Calculated properties

PBEsol gives Zr₃HfO₈ (P4̄m2) ((001)-plane biaxial strain: +2.25%) an E_strain of 18.72 meV/atom and a mean biaxial stress (tension positive) of 12.11 GPa.
PBE gives AlB₃N₄ (R3m) (under 1.5 GPa pressure) (remark: without LO-TO splitting) a highest Γ-point phonon frequency of 1208 cm⁻¹.
r2SCAN predicts that galena (lead(II) sulfide) (Fm3̄m) (under 1.5 GPa pressure) has a volume of 26.0 Å^3/atom. In experiments on PbS (Fm-3m) at ambient pressure, the volume is 26.06 Å³/atom (250 K, diffraction).
PBEsol gives A7 antimony (under 1 GPa pressure) a volume of 29.2 Å^3/atom. In the lab, Sb (R-3m) at ambient pressure shows a volume of 29.96 Å³/atom (4 K, diffraction).
r2SCAN predicts that HfCo3P2 (P6/mmm) (remark: doubtful) has a volume of 12.3 Å^3/atom.
PBEsol gives Pt₄GeSi₃ (Pm) (+1% strain along the [010] axis, no transverse cell relaxation) a mean nearest-neighbour distance of 2.432 angstrom, a minimum first-shell coordination distance d_min of Pt of 2.407 angstrom and a longest Pt–neighbour distance in the first coordination sphere of 2.992 angstrom.
LDA predicts that Ca₃SnI₈ (P3m1) ((0001)-plane biaxial strain: -1%) has an E_strain of 0.919 meV/atom and a mean biaxial stress (tension positive) of -0.396 GPa.
HSE06 predicts that sinoite (disilicon dinitride oxide) (+2% strain along the [100] axis, no transverse cell relaxation) has a theoretical E_gap of 6.21 eV.
PBE+D3(BJ) gives MgZnO₂ (P3m1) a volume of 12.0 Å^3/atom.
PBE+D3(BJ) predicts that FeZnAsCl (Cm) has a magnetization M of 0.00 μB/atom.
PBE gives ScHf4AlN2 (P-6m2) a total density of states (TDOS) at E_F of 0.550 states/eV per atom.
PBE+U predicts that Rb₄HgNi₃F₁₂ (R3̄m) has a magnetization M of 0.30 μB/atom.